{"compound": "zinc hafnium oxide (Zn2HfO4)", "space_group": "C2/m", "system": "(010) biaxial strain, ε_∥ = +1%, ε_⊥ = 0", "method": "hybrid DFT (HSE06)", "calculated minimum direct band gap [eV]": 4.469, "E(ε) − E(0) [meV/atom]": 2.685, "average in-plane normal stress (+ tensile, − compressive) [GPa]": 3.298}
{"compound": "KNaTa2O6", "space_group": "Fm-3m", "method": "AM05", "calculated E_gap [eV]": 2.23}
{"compound": "ScTiFe2Re2 intermetallic", "space_group": "Imm2", "method": "DFT (r2SCAN)", "remark": "doubtful", "V/N [A^3/atom]": 15.3}
{"compound": "AuIrSe2", "space_group": "R-3m", "system": "on the lattice of AuIrS2", "method": "hybrid DFT (HSE06)", "average nearest-neighbour interatomic distance [Å]": 2.303, "average of the 4 shortest interatomic distances from the Se site [Å]": 2.354}
{"compound": "Pb7Si3C4", "space_group": "R3m", "method": "DFT-PBEsol", "V/N [A^3/atom]": 21.6}
{"compound": "SnCdAsSb", "space_group": "R3m", "method": "r2SCAN+D3(BJ)", "ΔE_f [eV/atom]": -0.10}
{"compound": "magnesium zinc selenide (MgZnSe2)", "space_group": "R-3m", "method": "DFT (LDA)", "ΔE_f [eV/atom]": -0.82}
{"compound": "Zn2CdMgSe2S2", "space_group": "C2", "system": "-1.5% isotropic strain within the (001) plane", "method": "MACE-MPA-0 (machine-learned potential)", "E(ε) − E(0) [meV/atom]": 2.544, "average in-plane normal stress (+ tensile, − compressive) [GPa]": -1.135}
{"compound": "Mn2FeSn intermetallic", "space_group": "P4/mmm", "method": "vdW-DF-cx", "magnetization M [Bohr magnetons per atom]": 1.53, "lab value": "Mn2FeSn (alloy, P63/mmc): saturation moment per atom 1.045 μB (5 K, neutron powder diffraction)"}
{"compound": "titanium tungsten silicide (TiWSi2)", "space_group": "Pmn21", "method": "DFT-PBEsol", "arithmetic mean of the Voigt and Reuss shear moduli [GPa]": 103.5, "isotropic Young's modulus in the Voigt–Reuss–Hill (VRH) scheme [GPa]": 262.7, "ν (Hill average)": 0.269, "polycrystalline longitudinal sound velocity [km s⁻¹]": 6.253, "polycrystalline transverse sound velocity [km s⁻¹]": 3.513, "Debye characteristic temperature from elastic data [K]": 480.0}
{"compound": "magnesium cadmium chloride (MgCd2Cl6)", "space_group": "C2/m", "method": "r2SCAN+D3(BJ)", "hole effective mass (harmonic mean over directions) [m₀]": 1.696}
{"compound": "SnCO2Cl", "space_group": "C2/m", "method": "DFT (LDA)", "remark": "doubtful: it includes the strain energy of another functional's geometry", "ΔE_f [eV/atom]": -1.34}
{"compound": "AlSr2GeP", "space_group": "P21/m", "method": "hybrid DFT (HSE06)", "electron effective mass m* [m₀]": 0.38}
{"compound": "TaNbBi2 intermetallic", "space_group": "Pmm2", "method": "DFT (r2SCAN)", "remark": "without LO-TO splitting", "highest optical phonon frequency at Γ [1/cm]": 207}
{"compound": "BaPtGaSn2", "space_group": "Imm2", "method": "DFT-PBEsol", "compression modulus [GPa]": 70}
{"compound": "AuSnBi intermetallic", "space_group": "F-43m", "method": "MS0", "ΔE_f [eV/atom]": -0.13}
{"compound": "CdAu2Al intermetallic", "space_group": "Cm", "method": "DFT (r2SCAN)", "ΔE_f [eV/atom]": -0.21}
{"compound": "Pt3Cd intermetallic", "space_group": "Pm-3m", "system": "+1.6% isotropic strain within the (001) plane", "method": "DFT-PBEsol", "V/N [A^3/atom]": 15.9}
{"compound": "CsAuF6", "space_group": "R-3", "method": "DFT-PBEsol", "ΔE_f [eV/atom]": -1.58}
{"compound": "rhodium platinum germanide (RhPt2Ge2)", "space_group": "P-3m1", "method": "SevenNet-l3i5 (machine-learned potential)", "remark": "without LO-TO splitting", "highest optical phonon frequency at Γ [1/cm]": 197}
{"compound": "Ge3SSeTe", "space_group": "Cm", "method": "DFT-PBEsol", "polycrystalline transverse sound velocity [km s⁻¹]": 2.381, "Debye characteristic temperature from elastic data [K]": 277.8}
{"compound": "cadmium mercury zinc telluride (CdHg2Zn2Te5)", "space_group": "I-4m2", "method": "DFT-PBEsol", "c33 [GPa]": 59.43, "c44 [GPa]": 23.29, "ν (Hill average)": 0.331, "polycrystalline longitudinal sound velocity [km s⁻¹]": 3.172, "polycrystalline transverse sound velocity [km s⁻¹]": 1.595, "Debye characteristic temperature from elastic data [K]": 168.3}
{"compound": "MnK2F2Cl4", "space_group": "I4/mmm", "method": "DFT-PBEsol", "V/N [A^3/atom]": 22.4}
{"compound": "Zr3GeO8", "space_group": "Pmmm", "method": "optPBE-vdW", "V/N [A^3/atom]": 12.4, "lab value": "Zr3GeO8 (I-42m): volume 10.91 Å³/atom (diffraction)"}